First-principles data

1. MnAlSi in P4/nmm, tetragonal: phonons alone in PBEsol, with the spins held in order, at 300 K resistivity due to electron-phonon scattering at 300 K 35.09 μΩ·cm, mean free path of conduction electrons at 300 K limited by lattice vibrations alone 9.1 nm
2. K2BaBeI6 in Cmc21, orthorhombic, temperature: 300: Boltzmann equation in r2SCAN average relative linewidth ⟨Γ/ω⟩ at 300 K from the r2SCAN phonon Boltzmann equation 9.19 %
3. Mg2VN2 in P-3m1, trigonal: DFT (r2SCAN) net spin moment 0.00 μ_B/atom
4. Rb3ScTe3 in C2/m: DFT (r2SCAN) ρ_calc 3.51 g/cc, E_hull (compound itself excluded from the hull) -13 meV per atom, crystal binding energy relative to isolated atoms 3.24 eV per atom
5. β-Hg in I4/mmm, tetragonal: vdW-DF-cx V/N 24.6 Å3/atom; vs experiment: Hg (P21/c): volume 45.13 Å³/atom (diffraction)
6. BaSrLa2Sc2HfRu2As2O8 in I4mm, tetragonal: DFT (r2SCAN) formation energy from the elements -2.91 eV per atom
7. MoO(PO4) in Cc, monoclinic: r2SCAN+U V/N 12.4 Å3/atom; vs experiment: volume 12.23 Å³/atom (300 K, diffraction)
8. TiNbRu2 in P4/mmm, tetragonal: DFT-PBEsol V/N 14.8 Å3/atom